TlF (Pbcm): theory against experiment

Density: measured: 8.23 g/cm³ (277 K); 8.36 g/cm³ (293 K); 8.2 g/cm³; 8.4 g/cm³ | calculated: vdW-DF-cx 8.81 g/cm³; HSE06 hybrid DFT 7.34 g/cm³; DFT (PBE) 7.13 g/cm³; r2SCAN+rVV10 9.07 g/cm³; PBE0 7.41 g/cm³
Bulk modulus: measured: 19.1 GPa | calculated: r2SCAN+rVV10 23 GPa
Formation energy: measured: -312.5 kJ/mol, or -1.619 eV/atom (formation enthalpy, 298 K); -74 kcal/mol, or -1.6 eV/atom (formation enthalpy, 298 K); -325 kJ/mol, or -1.68 eV/atom (formation enthalpy, 298 K) | calculated: HSE06 hybrid DFT -1.748 eV/atom; r2SCAN+rVV10 -1.889 eV/atom; vdW-DF-cx -1.712 eV/atom; PBE0 -1.771 eV/atom; rev-vdW-DF2 -1.793 eV/atom; DFT (PBE) -1.729 eV/atom
Cohesive energy: measured: 582 kJ/mol, or 3.02 eV per atom (heats of formation) | calculated: DFT (PBE) 3.31 eV/atom; r2SCAN+rVV10 3.51 eV/atom
Volume: measured: 21.68 Å³/atom (diffraction) | calculated: vdW-DF-cx 21.02 Å³/atom; DFT (PBE) 26.02 Å³/atom; HSE06 hybrid DFT 25.28 Å³/atom; rev-vdW-DF2 21.59 Å³/atom; PBE0 25.02 Å³/atom; r2SCAN+rVV10 20.45 Å³/atom